Simulation summary

GaBO2S (Ima2) by HSE06@PBE → calculated band gap 2.70 eV
PbSnBr4 (R-3m) by HSE → calculated band gap 2.95 eV
Fe3Ni5Pt8 (Amm2) by GGA-PBEsol → calculated band gap 0.00 eV
MgZn3O4 (Cm), sheared by +3.6% between the [010] and [100] axes by HSE06@PBE → calculated band gap 3.08 eV [experiment: Mg0.25Zn0.75O (alloy, wurtzite, P63mc): band gap 3.8 eV (film, 300 K, optical absorption)]
In3Al5As8 (P3m1) by HSE06@PBE → calculated band gap 1.28 eV
InGaSe2 (I222), +2% biaxial (001) strain at constant perpendicular cell length by HSE06@PBE → calculated band gap 0.69 eV
Sr2ScNbO6 (Amm2), biaxially strained by +3% in the (010) plane by HSEsol (remark: doubtful: the step to a band edge, which was taken from another method's bands, may not hold here) → calculated band gap 3.14 eV
TiWS3Se (P3m1), biaxially strained by +1.5% in the (0001) plane by GFN1-xTB (tight binding) → calculated band gap 0.00 eV